First-principles data

1. Ba6PtNi [P-31c, #163], Co incorporated on the Pt sublattice (Co_Pt), substituted fraction x = 1/4: r²SCAN electronic density of states near the Fermi level (within about 0.4 eV) 0.869 states/eV per atom
2. RhPtGe2 (010) [Pmn21, #31], 5.5 Å thick film: DFT-LDA electronic density of states near the Fermi level (within about 0.2 eV) 0.657 states/eV per atom
3. Cu4Ge [P4/nbm, #125]: PET-OMAD-S (machine-learned potential) (remark: doubtful: it relaxed to a cell whose proportions differ from the given one's by over 8%) bulk elastic modulus 127 GPa
4. Ni2Al2Se5 [P-3m1, #164], ultrathin sheet, 2 monolayers: r²SCAN+rVV10 (remark: not the ground state; doubtful) electronic density of states near the Fermi level (within about 0.2 eV) 0.382 states/eV per atom
5. ilmenite nickel titanate, vanadium incorporated on the Ti sublattice, substituted fraction x = 1/8: GGA-PBEsol (remark: not the ground state) M_tot per cell 15 μ_B, largest atomic spin magnetic moment 1.500 μ_B
6. TiS2 [I41/amd], Sb substituting for Ti, 1 in 8: optB88-vdW substitutional energy 4.36 eV
7. InGeBr3 (10-11) [R-3, #148], 12.2 Å thick film: HSEsol calculated lowest direct band-gap energy E_dir 2.560 eV
8. HfNbTi3C5 [R3m]: r²SCAN a-axis length 3.135 Å, lattice parameter c 38.22 Å
9. SrLaAg10 [Pmmm, #47], neutral La self-interstitial (La_i), supercell of 24 atoms: WC electronic density of states near the Fermi level (within about 0.4 eV) 0.551 states/eV per atom
10. TbC3O6H3 [R3m, #160]: GGA-PBEsol a-axis length 10.39 Å, lattice parameter c 3.945 Å [expt.: a = 10.436, c = 3.969 Å (powder X-ray diffraction)]
11. SrLa2Ag [P4mm, #99], neutral La-on-Sr antisite defect (La_Sr), supercell of 32 atoms: r²SCAN+SOC electronic density of states near the Fermi level (within about 0.4 eV) 1.166 states/eV per atom
12. Ta3Sn [P4/mmm]: DFT-LDA electronic density of states near the Fermi level (within about 0.4 eV) 0.722 states/eV per atom
13. Ba3Y4O9 [R3, #146], Pt incorporated on the Y sublattice (Pt_Y) (site 2 of 4), substituted fraction x = 1/8: vdW-DF-C09 M_tot per cell 1 μ_B, largest atomic spin magnetic moment 0.446 μ_B
14. Ni2InSn2, (100) film, about 9 Å thick ({100} on the underlying tetragonal axes), with Bi for the outermost Sn: HISS+SOC (remark: doubtful) electronic density of states near the Fermi level (within about 0.2 eV) 0.371 states/eV per atom
15. BaLaNO (11-20) [R3m, #160], 11.3 Å thick film: HSE ionization energy 2.55 eV
16. Nb2MoRu9 [P4/mmm, #123], neutral Ru-on-Nb antisite defect (Ru_Nb), supercell of 48 atoms: r²SCAN electronic density of states near the Fermi level (within about 0.4 eV) 0.997 states/eV per atom
17. TiPt2Se3Te3 [P3m1, #156]: rVV10 electronic density of states near the Fermi level (within about 0.4 eV) 0.510 states/eV per atom, spin polarization ratio near the Fermi energy 27.68 %, largest atomic spin magnetic moment 0.382 μ_B
18. Ti5Ru8Al3 [P2/m], neutral Ti vacancy (next to 8 Ru), 32-atom cell: HSE electronic density of states near the Fermi level (within about 0.4 eV) 0.440 states/eV per atom
19. Co6Al5CdSi3 [C2/m, #12], dopants close together: BLYP (remark: doubtful: it includes the strain energy of another functional's geometry) pair association energy (negative favors association) -0.271 eV
20. Rb2CaZn2S4 [C2/m, #12]: DFT-LDA CBM effective mass 0.25 m0
21. CrPt5 (110) [P4/mmm, #123], 7.7 Å thick film: HSE electronic density of states near the Fermi level (within about 0.2 eV) 0.534 states/eV per atom, spin polarization ratio near the Fermi energy 20.64 %, largest atomic spin magnetic moment 3.891 μ_B
22. LiNbO3-type magnesium titanate, Ir incorporated on the Ti sublattice (Ir_Ti), 7.14% Ir-doped: HSE calculated largest gap near E_F 1.799 eV, calculated E_gap (HOMO-LUMO) 1.799 eV, M_tot per cell 1 μ_B, largest atomic spin magnetic moment 0.581 μ_B [expt.: undoped MgTiO3 (R-3): band gap = 3.7 eV (298 K)]
23. HfVO4 (010) [P2/c, #13], 5.1 Å thick film: GGA-PBEsol magnetic moment per atom 0.17 μB per atom
24. ScHf5N5 [P-1, #2], neutral Hf vacancy (V_Hf) (site 3 of 3), relative to the pure elements, supercell of 33 atoms: HSE (remark: doubtful: it includes the strain energy of another functional's geometry) E_form 3.04 eV